DFT results

1. Mg$_{3}$RuPd$_{2}$Pb$_{3}$ (P$\bar{6}$2m, no. 189), in the unit cell of Mg$_{3}$RuPd$_{2}$Sn$_{3}$: hybrid DFT (HSE06) calculated electronic band gap 0.0 eV
2. SeOCl$_{2}$ (P2$_{1}$/m, no. 11), external pressure of 2 GPa: r2SCAN+D3(BJ) absorption edge at α = 10 μm⁻¹ 3.503 eV, reflectance at 589 nm 16.05 %, n(589 nm) 2.337, k at 589 nm 0.000, n(193 nm) 1.190, k at 193 nm 0.711
3. HfZrC$_{2}$ (P$\bar{6}$m2, no. 187): DFT (r2SCAN) volume 13 A^3/atom
4. BaAgSi$_{6}$ (P4/mmm, no. 123): PET-OMat-S (machine-learned potential) volume 20 A^3/atom
5. C$_{2}$H$_{6}$Hg (P2$_{1}$/c, no. 14): r2SCAN+D3(BJ) volume 11 A^3/atom
6. tetragonal AgInSe$_{2}$, [001] axis strained uniaxially by +1.6%: evGW0@r2SCAN calculated electronic band gap 0.7 eV [lab value: unstrained AgInSe2 (chalcopyrite, I-42d): band gap 1.23 eV (100 K, optical absorption)]
7. Ta$_{2}$Ru (C2/m, no. 12): DFT-PBEsol volume 16 A^3/atom
8. NaLaTi$_{2}$O$_{6}$ (P4/mmm, no. 123), (100)-plane biaxial strain: +2%, cell clamped out of plane: DFT (r2SCAN) (remark: doubtful) conduction-band effective mass 0.69 m₀
9. Zr$_{3}$Rh$_{2}$Cu (P4/mmm, no. 123): MS0 (remark: doubtful: it includes the strain energy of another functional's geometry) formation energy from the elements -0.6 eV/atom
10. SrPbBi2 (P4/mmm): DFT-PBEsol volume 31 A^3/atom
11. Au2PbSb (P4/mmm): SevenNet-l3i5 (machine-learned potential) elastic stiffness constant C$_{44}$ 4.17 GPa, VRH Poisson's ratio 0.427, longitudinal sound speed in the polycrystalline material 2.574 km s⁻¹, polycrystalline transverse sound velocity 0.916 km s⁻¹, Debye temperature Θ$_{D}$ from the average sound velocity 105.2 K
12. rock-salt KCl (Fm-3m): DFT (r2SCAN) calculated direct band gap 5.833 eV [lab value: band gap 8.69 eV]
13. As$_{2}$O$_{3}$ (R3m, no. 160): SCAN+rVV10 conduction-band effective mass 0.42 m₀
14. HfSn$_{2}$ (Cmcm, no. 63), +1.5% [001]/[010] shear strain: DFT (LDA) reflectance at 589 nm 57.69 %, n(589 nm) 4.103, k at 589 nm 3.571, n(193 nm) 0.746, k at 193 nm 2.754
15. HfTa$_{2}$AlC$_{4}$ (P$\bar{1}$, no. 2): optB88-vdW DOS within ~0.4 eV of E$_{F}$ 0.194 states/eV per atom
16. Cu2 Hg1 Sn1 Te4 (C2): hybrid DFT (HSE06) calculated electronic band gap 0.5 eV
17. orthorhombic LaTaO$_{4}$: DFT (r2SCAN) (remark: doubtful) hole effective mass (harmonic mean over directions) 2.550 m₀
18. high tridymite (SiO$_{2}$), +0.75% [11$\bar{2}$0]/[0001] shear strain: PBEsol+D3 calculated direct band gap 6.100 eV [lab value: unstrained SiO2 (P42/mnm): optical gap 8.75 eV (single crystal, 290 K, optical absorption threshold)]
19. Sr$_{2}$PdAl (R3m, no. 160): DFT (LDA) volume 31 A^3/atom
20. Sc$_{2}$FeTl$_{4}$Sn$_{2}$ (I4/mmm, no. 139): DFT (LDA) DOS within ~0.2 eV of E$_{F}$ 0.486 states/eV per atom, largest local magnetic moment (spin contribution) 0.000 μ_B
21. Ba$_{2}$ScBiN$_{6}$ (P4/mmm, no. 123), under uniaxial strain of +2.4% in the [110] direction, other dimensions fixed: hybrid DFT (HSE06) calculated electronic band gap 0.0 eV
22. Co$_{4}$NiCu$_{5}$ (Cm, no. 8), +2.4% biaxial strain parallel to (100): DFT-PBEsol volume 11 A^3/atom
23. Hf$_{6}$Bi$_{2}$P (P$\bar{6}$2m, no. 189), in the unit cell of Ti$_{6}$Bi$_{2}$P: DFT (r2SCAN) reflectance at 589 nm 53.74 %, n(589 nm) 4.091, k at 589 nm 3.075, n(193 nm) 2.003, k at 193 nm 1.996
24. Sc$_{6}$S$_{2}$OSe$_{6}$ (Imm2, no. 44), -3.6% biaxial strain parallel to (001): DFT (r2SCAN) energy relative to the unstrained structure 7.866 meV atom⁻¹, ⟨σ$_{∥}$⟩ (tension positive) -1.148 GPa
25. AlB2-type TaB$_{2}$ (P6/mmm, no. 191), [11$\bar{2}$0] axis strained uniaxially by +1.2%: DFT (r2SCAN) calculated electronic band gap 0.0 eV [lab value: unstrained TaB2 (P6/mmm): band gap 0 eV (metallic, no gap)]
26. RbKCu$_{2}$H$_{4}$ (F$\bar{4}$3m, no. 216): DFT (r2SCAN) hole effective mass (harmonic mean over directions) 0.696 m₀
27. BaPbZn2O2S2 (P3m1): rev-vdW-DF2 hole effective mass (harmonic mean over directions) 1.209 m₀, Voigt–Reuss–Hill shear modulus 25.79 GPa, VRH Young's modulus 68.31 GPa, elastic stiffness constant C$_{11}$ 100.9 GPa, elastic stiffness constant C$_{12}$ 50.53 GPa
28. Rb$_{3}$NbO$_{8}$ (I$\bar{4}$2m, no. 121), in the unit cell of K$_{3}$NbO$_{8}$: DFT-PBEsol ε(0) 8
29. CoNi2Ge (P4/mmm), on the lattice of CoNi2Sn: v2-sregTM DOS within ~0.2 eV of E$_{F}$ 0.530 states/eV per atom, mean Fermi velocity ⟨v$_{F}$⟩ 1.870 10⁵ m/s, spin polarization around the Fermi energy -50.58 %, largest local magnetic moment (spin contribution) 0.989 μ_B
30. NbCr3C4 (Pm-3m), -1% biaxial strain in the (001) plane: DFT-PBEsol DOS within ~0.2 eV of E$_{F}$ 0.964 states/eV per atom, spin polarization around the Fermi energy 38.86 %, largest local magnetic moment (spin contribution) 0.912 μ_B, magnetocrystalline anisotropy energy (MAE, easy axis positive) 0.001 meV atom⁻¹, magnetocrystalline anisotropy energy density (positive for an easy axis) 0.010 MJ/m³, atomic orbital magnetic moment (most magnetic element) -0.011 μ_B
31. Pd$_{3}$InSn$_{2}$ (P$\bar{6}$m2, no. 187): RPA@r2SCAN relative energy taking the P6/mmm atomic ordering with 60% unlike-species pairs as zero 59.79 meV atom⁻¹
32. C$_{18}$H$_{4}$Cl$_{4}$As$_{4}$S$_{4}$ (P$\bar{1}$, no. 2), external pressure of 2 GPa: rVV10 (remark: without LO-TO splitting) highest phonon wavenumber at q = 0 (without LO–TO splitting) 3127 cm-1